hexagonal FLuSe in P-6m2 by PBEsol => enthalpy of formation -2.8 eV per atom
orthorhombic Cu$_{5}$W in Cmmm by r2SCAN => frequency of the lowest Γ-point optical mode (negative values denote imaginary frequencies) 121.6 1/cm
tetragonal AlB$_{2}$Ru$_{2}$ in P4/mbm by PBEsol => compression modulus 286 GPa
GaAlNAs in P-4m2 by r2SCAN => frequency of the lowest Γ-point optical mode (negative values denote imaginary frequencies) 80.28 1/cm
monoclinic KLiS$_{2}$Sn in C2/m, at 3 GPa by HSE06 (remark: without LO-TO splitting) => highest Γ-point phonon frequency 492 1/cm
Ba2Au2Ag2SnGe3 in C2 by HISS+SOC => average DOS within approximately ±0.4 eV of the Fermi level 0.294 states/eV per atom
rhombohedral MoTa$_{4}$ in R-3m, +0.75% uniaxial strain along [11-20] by rev-vdW-DF2 => average DOS within approximately ±0.2 eV of the Fermi level 1.075 states/eV per atom
Mo2SSe2Te in R3m, -1.2% biaxial strain in the (0001) plane by r2SCAN+D3(BJ) => a-axis lattice constant 3.285 Å, cell parameter along the c axis 39.41 Å, D$_{calc}$ 6.892 g cm⁻³, average nearest-neighbor distance 2.513 Å, minimum first-shell coordination distance d$_{min}$ of S 2.419 Å, maximum first-shell bond length around sulfur 2.419 Å
MgMn2Hg2Te5 in Imm2 by PBEsol (remark: not the ground state; without LO-TO splitting) => highest Γ-point phonon frequency 264 1/cm
trigonal CaMg$_{2}$Sb$_{2}$ in P-3m1 by PET-OMAD-S (machine-learned potential) => average volume per atom 28 A^3/atom; vs expt.: volume 28.51 Å³/atom (diffraction)
rhombohedral Ag$_{2}$CsF$_{6}$Rh in R-3, +1.6% uniaxial strain along [11-20], other dimensions held by r2SCAN => static ε$_{r}$ 7
tetragonal Co$_{3}$Ga$_{4}$Mn in P4/mmm, +1% uniaxial strain along [001] by HSE06 => average DOS within approximately ±0.2 eV of the Fermi level 0.296 states/eV per atom, spin polarization near E$_{F}$ -27.02 %, largest single-site spin moment (m$_{max}$) 4.239 μB, strain energy 0.887 meV atom⁻¹, uniaxial tensile stress (negative in compression) -1.344 GPa
tetragonal CdPb$_{2}$Sb$_{4}$Zn in I-4 by PET-OMAD-S (machine-learned potential) => enthalpy of formation 0.1 eV per atom
hexagonal In$_{2}$Pt$_{3}$Sr in P6/mmm, on the lattice of SrPt3Al2 by HSE06 (remark: without LO-TO splitting) => highest Γ-point phonon frequency 318 1/cm
black P, +3% shear strain between [100] and [001] by optPBE-vdW (remark: without LO-TO splitting) => highest Γ-point phonon frequency 452 1/cm; vs expt.: unstrained P (orthorhombic A17 black phosphorus, Cmce): highest zone-centre phonon 467 cm⁻¹ (Raman)
monoclinic Mg$_{5}$O$_{6}$Zn in P2/m by M06 => calculated minimum direct band gap 6.638 eV
Al2NP in R3m by vdW-DF2 => c$_{44}$ 57.73 GPa, Poisson's ratio (Hill) 0.241, empirically estimated Vickers hardness 9.523 GPa, longitudinal sound velocity v$_{l}$ (polycrystalline) 8.463 km/s, speed of sound (shear waves, polycrystal) 4.943 km/s, Debye temperature (elastic) 648.9 K
orthorhombic AlN$_{3}$Sc$_{2}$ in Immm, at 10 GPa by HSE06 => calculated band gap 1.5 eV
hexagonal CsCuS in P6$_{3}$/mmc by r2SCAN => D$_{calc}$ 4.973 g cm⁻³, average nearest-neighbor distance 2.740 Å, a-axis lattice constant 4.015 Å, cell parameter along the c axis 10.93 Å, Cs-site bond length averaged over the 12 nearest neighbours 3.583 Å
InTe in Fm-3m by WC => average DOS within approximately ±0.4 eV of the Fermi level 0.426 states/eV per atom
tetragonal CaNiRhSi$_{2}$ in I-4m2, +2.4% uniaxial strain along [110], other dimensions held by PBEsol => frequency of the lowest Γ-point optical mode (negative values denote imaginary frequencies) 170.0 1/cm
triclinic Ga$_{4}$SeTe$_{5}$ in P1 by HSE06 => enthalpy of formation -0.5 eV per atom
tetragonal Hg$_{4}$SSe$_{2}$Te in P4/mmm by BLYP => average DOS within approximately ±0.2 eV of the Fermi level 0.643 states/eV per atom
ScAlO3 in R-3c by LDA => calculated band gap 4.0 eV
monoclinic Ge$_{6}$STe$_{5}$ in C2/m by MACE-MPA-0 (machine-learned potential) (remark: without LO-TO splitting) => highest Γ-point phonon frequency 186 1/cm
Zr3Te in P4/mmm by PBEsol => average DOS within approximately ±0.2 eV of the Fermi level 1.362 states/eV per atom, direction-averaged ω$_{p}$ 5.838 eV, ab-plane unscreened plasma frequency 6.187 eV, bare c-axis plasma frequency ω$_{p}$,c 5.071 eV, ρ$_{0λ}$ averaged over transport directions 7.731 10⁻¹⁶ Ω m², in-plane ρ$_{0}$ × λ (⊥ c) 7.339 10⁻¹⁶ Ω m²
cubic Au$_{3}$In in Pm-3m by M06-SX => calculated band gap 0.0 eV
trigonal AgAl$_{2}$Cu$_{3}$ in P3m1 by r2SCAN => average DOS within approximately ±0.2 eV of the Fermi level 0.295 states/eV per atom, direction-averaged ω$_{p}$ 7.356 eV, ab-plane unscreened plasma frequency 7.096 eV, bare c-axis plasma frequency ω$_{p}$,c 7.850 eV, ρ$_{0λ}$ averaged over transport directions 9.496 10⁻¹⁶ Ω m², in-plane ρ$_{0}$ × λ (⊥ c) 9.332 10⁻¹⁶ Ω m²
monoclinic CsH$_{2}$N in Cm, +2% biaxial strain in the (100) plane by r2SCAN (remark: without LO-TO splitting) => highest Γ-point phonon frequency 3437 1/cm
rhombohedral Au$_{4}$Ni$_{3}$Pt in R-3m by PBEsol => Poisson's ratio (Hill) 0.369, longitudinal sound velocity v$_{l}$ (polycrystalline) 4.095 km/s, speed of sound (shear waves, polycrystal) 1.866 km/s, Debye temperature (elastic) 256.8 K
trigonal MoN$_{4}$TiV$_{2}$ in P3m1 by PBEsol (remark: without LO-TO splitting) => highest Γ-point phonon frequency 655 1/cm
palmierite-type O$_{8}$Sr$_{3}$V$_{2}$, +3% biaxial strain in the (10-10) plane, other dimensions held by optB88-vdW => calculated band gap 3.6 eV; vs expt.: unstrained O8Sr3V2 (R-3m): band gap 3.45 eV (powder, 295 K, UV-visible diffuse reflectance)